Computed values

[GGA-PBEsol] Sc2AlSi2 [Immm] (remark: without LO-TO splitting): highest phonon wavenumber at q = 0 (without LO–TO splitting) = 433 cm⁻¹
[HISS] ordered Cs0.5Rb1.5KAs [P3m1], pressure: 2 GPa: calculated electronic band gap = 0.92 eV
[r²SCAN] GaAl2P2As [I-4m2], +4.5% [110] uniaxial strain, lateral dimensions fixed: E_strain = 17.00 meV/atom, uniaxial tensile stress (negative in compression) = 5.696 GPa
[GGA-PBEsol] InGa2As2Sb [Cm]: arithmetic mean of the Voigt and Reuss shear moduli = 29.14 GPa, VRH-averaged elastic modulus E = 74.45 GPa, ν (Hill average) = 0.278, Vickers hardness (empirical model) = 4.400 GPa, polycrystalline longitudinal sound velocity = 4.151 km/s, isotropic aggregate V_S = 2.303 km/s
[GGA-PBEsol] Na2PbS2 [P-3m1]: volume = 23.9 Å3/atom
[rMS-RPBEl] AgLaRu2Ge2 [P4mm]: density of electronic states g(E) within roughly 0.2 eV on either side of the Fermi level = 0.293 states/eV per atom
[mTASK] Cd3In2GaP3Se3 [Cm], (010)-plane biaxial strain: -0.8%: calculated electronic band gap = 1.87 eV
[r²SCAN] rock-salt strontium oxide, (110)-plane biaxial strain: +2.4%: calculated smallest valence-to-conduction band gap at the same k-point = 3.831 eV [experimental value: SrO (Fm-3m): smallest direct gap 5.79 eV (at X, at an unstated temperature, by optical measurements, on a single crystal)]
[MACE-MPA-0 (machine-learned potential)] RhCoP [F-43m]: enthalpy of formation = -0.61 eV atom⁻¹
[ωB97X] ordered Sn0.25Si0.375Ge0.375 [Pm], +2% [001] uniaxial strain, lateral dimensions fixed: calculated electronic band gap = 4.84 eV
[LDA] YPtP2 [I-4m2]: enthalpy of formation = -1.17 eV atom⁻¹
[rev-vdW-DF2] VRuPtAu [Pmmm], +3% biaxial strain in the (100) plane: magnetic moment = 0.10 μB/atom
[GGA-PBEsol] NaICl2 [C2/c], +1% biaxial strain in the (001) plane: calculated smallest valence-to-conduction band gap at the same k-point = 1.646 eV
[HISS] Zr4V3CrGe4 [C2/m], pressure: 5 GPa: calculated electronic band gap = 0.00 eV
[TASK] Au3TaSe2Te2 [Cmm2]: calculated smallest valence-to-conduction band gap at the same k-point = 1.857 eV
[HSE] Ti2TaMo3 [Cmmm]: density of electronic states g(E) within roughly 0.2 eV on either side of the Fermi level = 1.194 states/eV per atom
[MACE-MPA-0 (machine-learned potential)] GaBP2 [R3m] (remark: without LO-TO splitting): highest phonon wavenumber at q = 0 (without LO–TO splitting) = 550 cm⁻¹
[PET-OMat-S (machine-learned potential)] HfPtSi [P63mc]: volume = 17.0 Å3/atom [experimental value: HfPtSi (Pnma): volume 15.91 Å³/atom (diffraction)]
[AM05] HfVO4 [I41md]: magnetic moment = 0.17 μB/atom
[HSE] Mo2Al [I4/mmm]: density of electronic states g(E) within roughly 0.2 eV on either side of the Fermi level = 0.619 states/eV per atom, average Fermi velocity = 4.511 10⁵ m/s
[HISS] SnO (tin monoxide) [Pca21], pressure: 2 GPa: calculated electronic band gap = 2.41 eV [experimental value: SnO (P4/nmm) at ambient pressure: band gap 0.7 eV]
[LDA] EuAg2Zn2 [I4/mmm], constrained to the CaAg2Zn2 lattice: calculated electronic band gap = 0.00 eV
[LDA] MgCu2Ga [C2/m]: volume = 13.3 Å3/atom
[LDA] K2Rb2SSe [P4mm]: volume = 32.5 Å3/atom